Fe7Ga (I4/mmm), +3% biaxial strain in the (110) plane, other dimensions held
functional: HSE06
density of states within about 0.2 eV of the Fermi energy: 0.377 states/eV per atom
DOS spin polarization near E_F: -36.32 %
largest single-site spin moment (m_max): 3.175 Bohr magnetons
energy relative to the unstrained structure: 13.60 meV atom⁻¹
average in-plane stress (σ_xx + σ_yy)/2 (tensile > 0): 5.155 GPa

Ta3C2S (P63/mmc)
functional: HSE06
density of states within about 0.4 eV of the Fermi energy: 0.271 states/eV per atom

2H-CuAlO2 (P63/mmc), -1.2% biaxial strain in the (11-20) plane
functional: r²SCAN
remark: without LO-TO splitting
highest optical phonon frequency at Γ: 880 1/cm
experiment: unstrained CuAlO2 (delafossite, R-3m): highest zone-centre phonon 767 cm⁻¹ (powder, Raman spectroscopy)

Cu₃P₂ (P4̄m2, #115)
functional: HSE06
ΔH_f: 0.1 eV atom⁻¹

GaAl₃As₂Sb₂ (Cm, #8)
functional: PBEsol
electron effective mass m*: 0.09 m0

B₃PAsSb (P3m1, #156), at 8 gigapascals
functional: N12
average volume per atom: 13 Å3/atom

Hf3Ru2Pd (P4/mmm)
functional: PBEsol
product of resistivity and electron mean free path in the ab plane: 12.46 10⁻¹⁶ Ω m²
ρ_0λ along c: 9.166 10⁻¹⁶ Ω m²
isotropic Poisson ratio (VRH): 0.340
v_L (polycrystal): 4.527 km/s
transverse elastic wave velocity in the polycrystal: 2.228 km/s
Debye temperature (elastic): 289.9 K

Na₃LiSe₂ (P4̄m2, #115)
functional: PBEsol
calculated smallest direct gap: 2.191 eV

In₃AlAs₃Sb (Pmm2, #25), at 1.5 gigapascals
functional: r²SCAN
average volume per atom: 28 Å3/atom

W₂Ru (P4/mmm, #123)
functional: PET-MAD-S 1.6 (machine-learned potential)
average volume per atom: 15 Å3/atom

zincblende BeTe, +1% uniaxial deformation along [001]
functional: GFN1-xTB (tight binding)
energy relative to the unstrained structure: 0.711 meV atom⁻¹
uniaxial stress (tension positive): 1.079 GPa

CsRbZnS (F-43m)
functional: WC
lowest zone-center optical phonon frequency (negative if imaginary): 50.33 1/cm

wurtzite BP, -0.8% uniaxial deformation along [112̄0]
functional: r²SCAN
lattice parameter along the a axis: 3.184 Å
c: 5.291 Å
density: 3.001 g/cm3
⟨d_NN⟩: 1.949 Å
minimum distance from B to its nearest neighbors: 1.949 Å
largest B–ligand distance in the first coordination shell: 1.978 Å
experiment: unstrained BP (cubic, F-43m): density 2.97 g/cm³ (theoretical density)

NiSe (Fm3̄m, #225)
functional: HISS
average volume per atom: 15 Å3/atom
experiment: NiSe (P63/mmc): volume 15.51 Å³/atom (diffraction)

Ga₂AlBP₄ (R3m, #160), lattice fixed to that of Ga₂AlBAs₄
functional: r2SCAN0+SOC
calculated smallest direct gap: 2.177 eV

MgVO₃ (Cmcm, #63), -1% uniaxial deformation along [001]
functional: HSE06
remark: without LO-TO splitting
highest optical phonon frequency at Γ: 1020 1/cm

BaLu₂Ag₃ (P4/mmm, #123)
functional: r²SCAN
basal-plane resistivity due to electron-phonon scattering at 300 K: 18.03 μΩ-cm
c-axis ρ_e-ph at 300 K: 61.41 μΩ-cm
total EPC strength λ: 0.373
electron mean free path λ (300 K): 6.631 nm

Zr4O (Pm-3m)
functional: PBEsol
density of states within about 0.2 eV of the Fermi energy: 0.752 states/eV per atom
unscreened plasma energy averaged over polarisation directions: 4.844 eV
ρ_0λ averaged over transport directions: 10.62 10⁻¹⁶ Ω m²

MgCdO₂ (R3̄m, #166)
functional: LDA
remark: doubtful: it includes the strain energy of another functional's geometry
ΔH_f: -2.1 eV atom⁻¹

Ti₄IrAu (P4/mmm, #123)
functional: r²SCAN
lowest zone-center optical phonon frequency (negative if imaginary): 71.26 1/cm

Y₂InS (R3̄m, #166)
functional: PET-OMat-S (machine-learned potential)
ΔH_f: -1.3 eV atom⁻¹

KBiIn2I5Cl (P1)
functional: LDA
remark: doubtful: it relaxed to a cell whose proportions differ from the given one's by over 8%
reciprocal of the direction-averaged inverse hole effective mass: 1.220 m0

CdTiO₃ (Cmc2₁, #36)
functional: PBEsol
average volume per atom: 11 Å3/atom
experiment: CdTiO3 (Pna21): volume 11.03 Å³/atom (diffraction)

Mg₂YCo₂ (I4/mmm, #139)
functional: r²SCAN
density: 4.419 g/cm3
⟨d_NN⟩: 2.561 Å
lattice parameter along the a axis: 4.090 Å
c: 11.47 Å
avg. 1NN shell distance (Co site): 2.137 Å

Ba₂IrO₆ (Fm3̄m, #225)
functional: r2SCAN+rVV10
density of states within about 0.2 eV of the Fermi energy: 0.639 states/eV per atom

Pb3ZnSTe3 (Amm2)
functional: PET-OMAD-S (machine-learned potential)
Hill shear modulus: 16.62 GPa
Young's modulus (Voigt–Reuss–Hill average): 42.85 GPa
isotropic Poisson ratio (VRH): 0.289
v_L (polycrystal): 2.755 km/s
transverse elastic wave velocity in the polycrystal: 1.500 km/s
Debye temperature (elastic): 158.6 K

MgCu₂ZnGa₂ (P3̄m1, #164)
functional: PBEsol
ΔH_f: -0.1 eV atom⁻¹

SrAl₂TiO₆ (R3̄, #148)
functional: PBEsol
signed birefringence (n_ε − n_ω): -0.212

Mg₂HgZnTe₄ (Pmm2, #25)
functional: PBEsol
lowest zone-center optical phonon frequency (negative if imaginary): 25.11 1/cm

Sn₄S₆TeSe (P3m1, #156)
functional: LDA
calculated band-gap energy: 0.6 eV

In₃Al₂P₂Sb₃ (R3m, #160)
functional: HSE06
calculated band-gap energy: 0.3 eV

WSeTe (Pm, #6)
functional: rVV10
remark: without LO-TO splitting
highest optical phonon frequency at Γ: 264 1/cm